DFT results

A sheet of Mo₂S₃Se (P2₁/m) (3-layer slab) was studied in r²SCAN+rVV10 (remark: doubtful), where its conduction band minimum below the vacuum level equals 4.1 eV.
The (1 0 0) surface plane of MgPbO₂ (P4/nmm) (4.8-Å-thick slab) was studied in GGA-PBE, where its computed VBM–CBM gap equals 0.0 eV.
Within LDA, the (101̄1) surface plane of rhombohedral Sb (3.6-Å-thick slab) is found to have a valence band maximum below the vacuum level of 5.0 eV.
When CsTlCl3 (perovskite) is measured, the optical gap is 2.5 eV (approximate value). CsTlCl₃ (Fm3̄m) was studied in HSE06@PBE, where its computed VBM–CBM gap equals 1.6 eV.
Experimentally, PtS2 (1T layered, P-3m1) has a band gap of 1.03 eV (few layers, film, 3.8 nm, 77 K, STS). Within HSEsol, a sheet of PtS₂ (P3̄m1) (2-layer slab) is found to have a computed VBM–CBM gap of 1.3 eV.
The (110) surface of Th (Fm-3m) (8.8 Å film) was studied in r²SCAN, where its surface energy σ equals 1.3 J m-2.
The (112̄0) surface plane of Ni₂SbTe₂ (P6₃/mmc) (5.8-Å-thick slab) was studied in GGA-PBEsol, where its electronic DOS in a window of about ±0.4 eV centered on the Fermi energy equals 0.847 states/eV per atom.
The (112̄0) surface plane of GeSi₅ (P3m1) (3.9 Å film with H-terminated surfaces) was studied in r²SCAN+rVV10, where its computed VBM–CBM gap equals 2.4 eV.
The (101) surface of MnFe (P4/mmm) (11.9 Å film) was studied in WC (remark: doubtful), where its vacuum work function equals 4.9 eV.
Within PET-MAD-S 1.6 (machine-learned potential), the (11-20) surface of InGaAsSb (R3m) (4.4 Å film) is found to have a surface energy σ of 0.5 J m-2.
Within PBE+D3, a sheet of AlBN₂ is found to have a computed VBM–CBM gap of 4.1 eV.
The (110) surface of galena (PbS) (Fm-3m) (6.4 Å film) was studied in GGA-PBE, where its surface energy σ equals 0.6 J m-2.
When FeSe (P4/nmm) is measured, the work function is 5.05 eV (on the (001) face, by laser photoemission, on a cleaved crystal). A sheet of FeSe (P4/nmm) (number of layers: 1) was studied in GGA-PBE (remark: doubtful), where its vacuum work function equals 4.3 eV.
The (0 1 0) surface plane of HfTiSi₂ (P2₁/m) (5.6-Å-thick slab) was studied in WC, where its vacuum work function equals 3.8 eV.
PdSeO₃ (P2₁/m) was studied in rev-vdW-DF2, where its computed Eg^dir equals 1.319 eV.
The (112̄0) surface plane of NiCu (P6̄m2) (8.6-Å-thick slab) was studied in optB88-vdW, where its electronic DOS in a window of about ±0.2 eV centered on the Fermi energy equals 1.053 states/eV per atom and its largest on-site spin moment equals 0.338 Bohr magnetons.
The (1 1 0) surface plane of TiNb₂CN₂ (I4mm) (6.6-Å-thick slab) was studied in rev-vdW-DF2, where its electronic DOS in a window of about ±0.2 eV centered on the Fermi energy equals 0.441 states/eV per atom.
Within PBE+D4, Hg2PBr (R3m) is found to have a ΔHf of -0.1 eV/atom.
As measured, CdS (P63mc) has an electron affinity of 4.5 eV. The (1 1 0) surface plane of cubic CdS (F4̄3m) (10.3-Å-thick slab) was studied in GGA-PBEsol, where its conduction band minimum below the vacuum level equals 4.4 eV.
Within PBE+U, the (1 0 0) surface plane of BiCuSeO (P4/nmm) (5.9-Å-thick slab) (remark: doubtful: it includes the strain energy of another functional's geometry) is found to have a surface energy σ of 0.5 J m-2.
HfTiMoN₃ (Pm) was studied in GGA-PBE, where its ΔHf equals -1.2 eV/atom.
Within MACE-MPA-0 (machine-learned potential), Co₂Ni₂Cu (R3̄m) is found to have a ΔHf of 0.0 eV/atom.
Within GGA-PBEsol, a neutral C vacancy in Ti2HfCN2 (Cm) (under -1.5% of biaxial strain in the (11-20) plane, 24-atom cell) is found to have an average outward breathing displacement of the defect's nearest neighbours of 0.061 Å and a largest displacement of a host atom of 0.093 Å.
Sb substituting for In in In (Fm-3m) (1 in 27) was studied in GGA-PBE, where its ΔE_sub equals 0.0 eV.
Within GGA-PBE, the (11-20) surface of nickeline (NiAs) (P63/mmc) (7.2 Å film) is found to have a vacuum work function of 4.9 eV.
HfWN₂ (P6̄m2) was studied in GGA-PBEsol, where its ΔHf equals -1.1 eV/atom.
Experimentally, Ga0.25Al0.75As (alloy, F-43m) has a band gap of 2.0 eV (300 K, indirect, Schottky barrier photoresponse). Within HSE, GaAl3As4 (Amm2) is found to have a computed VBM–CBM gap of 2.0 eV.
Within SCAN, iodine at the tellurium position (next to 3 Pt) in HfPt₃Se₄Te₄ (P3) (1 of 12 replaced) is found to have a computed HOMO-LUMO energy gap ΔEHL of 0.000 eV.
In₅AlN₄P₂ (Cm) was studied in PET-MAD-S 1.6 (machine-learned potential), where its ΔHf equals -0.2 eV/atom.
When NiAl3 (Pnma) is measured, the formation enthalpy is -36 kcal/mol (orthorhombic, 298 K). NiAl₃ (Pnma) was studied in optB88-vdW (remark: doubtful: it includes the strain energy of another functional's geometry), where its ΔHf equals -0.4 eV/atom.
Silicon at the bismuth position in a sheet of BiTeI (14.3% Si-doped, at an in-plane biaxial strain of +0.75%) was studied in PBE+D3(BJ), where its total magnetic moment per cell equals 1 Bohr magnetons and its largest on-site spin moment equals 0.344 Bohr magnetons.
Within GGA-PBE, the (1 1 0) surface plane of ScHfCo₂ (Fm3̄m) (6.7-Å-thick slab) is found to have a vacuum work function of 4.0 eV.